Calculated properties

crystal & space group & case & theory & remark & result & measured \\
\hline
HfZrTi2O8 & Cmm2 & -1% uniaxial strain along [100] & r2SCAN meta-GGA & - & average volume per atom 11.5 Å³ per atom & - \\
4H-elemental silicon & - & - & GFN1-xTB (tight binding) & - & bulk modulus B$_0$ 84 GPa & Si (Fd-3m): bulk modulus = 98.8 GPa (isothermal) \\
MgCd$_2$SSe$_2$ & No. 164 & - & DFT (PBE) & - & lowest q = 0 optical phonon frequency ν$_{opt}$ (minus sign if imaginary) 42.86 cm^-1 & - \\
WSSe & No. 164 & shear strain of +4.5% between the [1-100] and [11-20] directions & GW (G0W0@PBE) & - & calculated band gap E$_g$ 1.11 eV & WSSe (P3m1): optical gap = 1.9 eV (film, 1 layer, 0 K, photoluminescence) \\
Cd4SeTe3 & R3m & - & PET-MAD-S 1.6+D3(BJ) (machine-learned potential) & - & enthalpy of formation -0.58 eV per atom & - \\
ordered In$_{0.75}$Ga$_{0.25}$N & No. 156 & - & HSE06 hybrid DFT & - & calculated band gap E$_g$ 1.01 eV & - \\
ordered Ta$_{1.6}$Nb$_{0.4}$Ge & No. 12 & - & r2SCAN+rVV10 & doubtful: the cells may differ in a second way, such as a distortion that only some of them made, so their differences needn't come from the stated change & electronic DOS in a window of about ±0.4 eV centered on the Fermi energy 0.428 states/eV per atom & - \\
HfGeO4 & Cmmm & -1.5% biaxial strain in the (001) plane & DFT-LDA & - & E$_{strain}$ 7.041 meV/atom; average in-plane stress (σ$_{xx}$ + σ$_{yy}$)/2 (tensile > 0) -6.790 GPa & - \\
Y$_3$Sc$_2$InSb$_6$ & No. 156 & - & r2SCAN meta-GGA & - & enthalpy of formation -1.03 eV per atom & - \\
L11 NiCu & R-3m & - & DFT (PBEsol) & - & a-axis length 2.473 Å; lattice constant c 12.20 Å; mass density 9.425 g/cm^3; avg. NN distance r$_{NN}$ 2.473 Å & - \\
ordered Zn$_{0.5}$Cd$_{0.5}$Sc$_2$Se$_4$ & No. 5 & - & DFT (PBEsol) & - & average volume per atom 27.8 Å³ per atom & - \\
PbBiFeTiO$_6$ & No. 44 & -0.5% (100) biaxial strain & DFT-LDA & - & max. atomic spin moment m$_s$ 4.013 μ_B & - \\
Hf$_2$VS$_6$ & No. 12 & - & PBE+D3(BJ) & - & magnetic moment per atom 0.11 μB per atom & - \\
HfZr & P-6m2 & +3% biaxial strain in the (0001) plane & DFT (PBE) & - & lowest q = 0 optical phonon frequency ν$_{opt}$ (minus sign if imaginary) 85.82 cm^-1 & - \\
luzonite Ga$_{0.75}$Al$_{0.25}$As & - & 6 GPa & r2SCAN meta-GGA & without LO-TO splitting & highest optical phonon frequency at Γ 394 cm^-1 & - \\
TiSi$_2$O$_6$ & No. 21 & +2.4% (100) biaxial strain & PET-MAD-S 1.6+D3(BJ) (machine-learned potential) & - & average volume per atom 15.8 Å³ per atom & - \\
LiLaTe2O8 & I-4 & - & SevenNet-0 (machine-learned potential) & without LO-TO splitting & highest optical phonon frequency at Γ 721 cm^-1 & - \\
PtAgCuAl & No. 47 & uniaxial strain ε = +1.2% along [001] & DFT (PBEsol) & - & calculated band gap E$_g$ 0.00 eV & - \\
WS2 & Pa-3 & at 0.5 GPa & GFN1-xTB (tight binding) & - & electronic DOS in a window of about ±0.4 eV centered on the Fermi energy 1.272 states/eV per atom; enthalpy relative to the R3m phase 424.9 meV/atom & - \\
ordered W$_{0.5}$Mo$_{0.5}$ & No. 25 & uniaxial strain ε = -2.4% along [010] & EAM (force field) & - & E$_{strain}$ 10.28 meV/atom; uniaxial normal stress (compression negative) -8.583 GPa & - \\
CrAuAg & Cmcm & - & DFT (PBE) & - & a-axis length 8.570 Å; cell length b 5.024 Å; lattice constant c 9.520 Å & - \\
Si$_2$GeO$_6$ & No. 21 & 2.5 GPa & PET-OMAD-S+D3(BJ) (machine-learned potential) & - & average volume per atom 14.2 Å³ per atom & - \\
ordered Mo$_{0.5}$W$_{0.5}$SSe & No. 187 & - & DFT (PBE) & - & electron band mass 0.63 m₀ & - \\
Na2La2Ti3O10 & I4/mmm & at 4 GPa & DFT (PBEsol) & doubtful & hole conductivity effective mass (directional harmonic mean) 1.510 m₀ & - \\